{"compound": "In4Bi2Se9", "space_group": "P-1", "method": "r2SCAN+D3(BJ)", "volume per atom [Å3/atom]": 26.8}
{"compound": "NbVO5", "space_group": "P4/nmm", "system": "uniaxial strain ∥ [001]: +2%, transverse dimensions constant", "method": "HSE06", "calculated direct gap E_g,dir [eV]": 3.059}
{"compound": "BaYLiSSe2", "space_group": "Cmcm", "method": "SevenNet-l3i5+D3(BJ) (machine-learned potential)", "formation enthalpy [eV/atom]": -1.97}
{"compound": "tetragonal CHN", "system": "P = 3 GPa", "measured": "CHN (phase I (tetragonal, high-temperature), I4mm) at ambient pressure: a = 4.63, c = 4.34 Å (diffraction)", "method": "HSE06+D3", "unit-cell edge length a [Å]": 3.943, "lattice constant c [Å]": 4.165, "crystal density [g/cm^3]": 1.386, "mean distance to the closest neighbouring atom [Å]": 1.105, "minimum first-shell distance around H [Å]": 1.083, "maximum first-shell H–neighbour separation r_max [Å]": 1.083}
{"compound": "HgPbTe2", "space_group": "P-4m2", "method": "HSE06", "calculated direct gap E_g,dir [eV]": 1.352, "directional harmonic mean hole mass ⟨1/m_h*⟩⁻¹ [m₀]": 0.456}
{"compound": "LaAsSb", "space_group": "P4/nmm", "method": "TM", "remark": "doubtful", "electronic density of states near the Fermi level (within about 0.2 eV) [states/eV per atom]": 0.697}
{"compound": "C12H14N4O6Zn", "space_group": "P-1", "measured": "volume 9.92 Å³/atom (293 K, diffraction)", "method": "PET-OMAD-S+D3(BJ) (machine-learned potential)", "volume per atom [Å3/atom]": 9.2}
{"compound": "rock salt NbC", "space_group": "Fm-3m", "measured": "volume 11.16 Å³/atom (diffraction)", "method": "MEAM (force field)", "volume per atom [Å3/atom]": 11.9}
{"compound": "CsKRhF6", "space_group": "P3m1", "method": "PBEsol", "electronic density of states near the Fermi level (within about 0.2 eV) [states/eV per atom]": 0.862, "DOS spin polarization near E_F [%]": -98.76, "maximum local spin moment [μ_B]": 0.532}
{"compound": "TaAsP", "space_group": "P2/c", "method": "PET-MAD-S 1.6 (machine-learned potential)", "remark": "without LO-TO splitting", "highest optical phonon frequency at Γ [cm^-1]": 387}
{"compound": "Lu4Sn3PbO14", "space_group": "R-3m", "method": "MACE-MPA-0 (machine-learned potential)", "formation enthalpy [eV/atom]": -2.63}
{"compound": "PbIn2SnO6", "space_group": "R-3", "system": "P = 3 GPa", "method": "TM", "effective mass of electrons [m₀]": 0.29}
{"compound": "Mn3Ag5", "space_group": "P2/m", "method": "r²SCAN", "magnetization M [μB per atom]": 0.00}
{"compound": "beta-MoSi2", "space_group": "P6222", "system": "+1.6% biaxial strain in the (10-10) plane", "method": "BEEF-vdW", "total energy per atom referenced to zero strain [meV atom⁻¹]": 9.896, "mean in-plane stress (negative in compression) [GPa]": 7.364}
{"compound": "WTiO4", "space_group": "Pnna", "method": "PBEsol", "formation enthalpy [eV/atom]": -2.35}
{"compound": "C6NH6Br3", "space_group": "P21/m", "system": "-1% biaxial strain in the (001) plane", "method": "r2SCAN+D3(BJ)", "remark": "doubtful", "effective mass of electrons [m₀]": 2.58}
{"compound": "PtNi7", "space_group": "Cmmm", "system": "+2.4% (001) biaxial strain", "method": "MEAM (force field)", "volume per atom [Å3/atom]": 11.7}
{"compound": "InSb", "space_group": "P42/mnm", "measured": "InSb (F-43m): formation enthalpy -7.44 kcal/mol, or -0.161 eV/atom (298 K)", "method": "PET-MAD-S 1.6+D3(BJ) (machine-learned potential)", "formation enthalpy [eV/atom]": -0.11}
{"compound": "Mo3V", "space_group": "Cmcm", "method": "PET-OMat-S (machine-learned potential)", "min. optical phonon freq. at Γ (imag. as negative) [cm^-1]": 144.8}
{"compound": "C7H4Cl2O", "space_group": "P21", "system": "+3% (001) biaxial strain", "method": "HISS", "remark": "doubtful", "directional harmonic mean hole mass ⟨1/m_h*⟩⁻¹ [m₀]": 3.122}
{"compound": "CrRu2Ir6", "space_group": "C2/m", "method": "r2SCAN-L", "electronic density of states near the Fermi level (within about 0.2 eV) [states/eV per atom]": 0.947}
{"compound": "SmNiSi", "space_group": "I41md", "method": "MACE-MPA-0 (machine-learned potential)", "volume per atom [Å3/atom]": 19.1}
{"compound": "PdPtCu2O4", "space_group": "P2/m", "system": "-1% uniaxial strain along [001]", "method": "PBEsol", "volume per atom [Å3/atom]": 10.9}
{"compound": "V2Pt3", "space_group": "I4/mmm", "method": "r²SCAN", "electronic density of states near the Fermi level (within about 0.2 eV) [states/eV per atom]": 0.639}
{"compound": "MgIn2SnN4", "space_group": "I-42m", "method": "HSE06", "calculated direct gap E_g,dir [eV]": 1.365, "directional harmonic mean hole mass ⟨1/m_h*⟩⁻¹ [m₀]": 0.326}
{"compound": "Li2CdGeSe2Te2", "space_group": "C2", "method": "HSE12s", "calculated band gap [eV]": 2.01}
{"compound": "MgAgAlSe3", "space_group": "Cc", "method": "HSE06", "calculated band gap [eV]": 2.36}
{"compound": "BiNS2Cl6", "space_group": "Immm", "method": "r2SCAN+D4", "calculated band gap [eV]": 0.89}
{"compound": "ZrS2", "space_group": "P63mc", "system": "using the ZrSe2 cell parameters", "measured": "unstrained ZrS2 (1T octahedral layered, P-3m1): band gap 1.68 eV", "method": "HSE06+D3(BJ)", "calculated band gap [eV]": 1.98}
{"compound": "SrCu2O2", "space_group": "I41/amd", "measured": "a = 5.48, c = 9.82 Å, density 5.54 g/cm³ (single crystal, X-ray density, X-ray diffraction)", "method": "HSE06", "unit-cell edge length a [Å]": 5.498, "lattice constant c [Å]": 9.834, "crystal density [g/cm^3]": 5.513, "mean distance to the closest neighbouring atom [Å]": 1.968, "minimum first-shell distance around O [Å]": 1.846, "maximum first-shell O–neighbour separation r_max [Å]": 1.846}
{"compound": "CuC2N3", "space_group": "Pnma", "method": "r²SCAN", "remark": "doubtful", "directional harmonic mean hole mass ⟨1/m_h*⟩⁻¹ [m₀]": 2.494}
{"compound": "SrScAuSe3", "space_group": "P21/m", "method": "PBEsol", "formation enthalpy [eV/atom]": -1.40}